Computed values

crystal & space group & case & functional & remark & calculated bandgap energy [eV] & expt. \\
\hline
BaHAt(100) & #129 & d_slab = 7.1 Å & HSE & - & 3.70 & - \\
Fr4HfTe4 & Fmm2 & - & HSE & - & 2.89 & - \\
Al₂InAs₃(110) & #36 & d_slab = 12.3 Å & HSE & - & 2.07 & - \\
NiCu₃Ru₂W₂ & #69 & - & GGA-PBEsol & - & 0.00 & - \\
Zn₅Co₆Hf & - & (010)-cut slab, approximately 12 Å thick, {110} in cubic notation, with lithium replacing the outermost zinc & HISS & - & 0.00 & - \\
BaSrIn4O8 & Pm & - & evGW0@PBEsol & - & 3.52 & - \\
MgYPd & P-62m & - & HSE & - & 0.00 & - \\
AgRh₂Si(110) & #123 & d_slab = 6.1 Å & r2SCAN+SOC & - & 0.00 & - \\
gersdorffite-Pca21 (nickel arsenic sulfide) & - & (010)-oriented surface, d_slab = 11.2 Å & HSE & - & 0.00 & - \\
Ba2Pt2InPbGe4 & P4mm & - & HSEsol & - & 0.00 & - \\
VNa₂KO₄(100) & #121 & d_slab = 5.7 Å & HSE03 & - & 4.68 & - \\
AlCuCoTa(110) & #216 & d_slab = 8.4 Å & HISS+SOC & - & 0.00 & - \\
InSbS & #8 & - & GGA-PBEsol & - & 0.65 & - \\
ordered Ba₀.₅Sr₀.₅ & - & (001)-cut slab, roughly 10 Å in thickness, outermost Sr sites occupied by La & HSE & - & 0.00 & - \\
chromium sulfide chloride (CrSCl) & #59 & - & HSE12 & - & 2.37 & - \\
cesium hydrosulfide (CsHS) & #87 & - & HSE & - & 4.61 & - \\
Tl2Pb2Se3 & C2/m & (110) surface, 12.4 Å film & HISS & - & 1.64 & - \\
Rh₅Lu₂B₄ & #69 & - & r²SCAN & - & 0.00 & - \\
PtZrSe₄ & #12 & isolated sheet, 2-layer stack & HSEsol & - & 1.13 & - \\
Co2CuSn4 & R-3m & - & HSE03 & - & 0.00 & - \\
half-Heusler CoNbGe & - & - & HSE & - & 1.65 & - \\
GaNiV & #187 & - & HSE03 & - & 0.00 & - \\
tin sesquioxide (Sn₂O₃) & #12 & isolated sheet, 1 layer thick & HSE06+D3(BJ) & - & 2.86 & - \\
RbAgS3 & - & (001) film, about 10 Å thick (on the ordered crystal's own axes), with Se for the outermost S & HSE & - & 2.32 & - \\
TiScGe₄ & #38 & - & r²SCAN & - & 0.00 & - \\
Mn₃RhTe₈ & #166 & isolated sheet, 1 layer thick & r2SCAN+rVV10 & - & 0.00 & - \\
wurtzite AlP & P63mc & (11-20) surface, 7.7 Å film & HSE06@PBE & - & 2.73 & bulk AlP (cubic, F-43m): band gap 2.42 eV \\
Bi₃ScO₆(010) & #14 & d_slab = 12.3 Å & HSE12s & doubtful: the cell may not be fully relaxed & 3.44 & - \\
LaAlSiO5 & C2/c & - & RS-DDH & - & 7.77 & - \\
Sb₂SeTe₂ & #10 & isolated sheet, 2-layer stack & HSE06+D3 & - & 0.73 & bulk Sb2SeTe2 (R-3m): band gap 0.34 eV (296 K, optical transmission) \\
hexagonal Laves phase Ir₂Mg & - & - & GGA-PBEsol & - & 0.00 & - \\
SnPb₃Te₄ & #12 & - & BEEF-vdW & - & 0.67 & - \\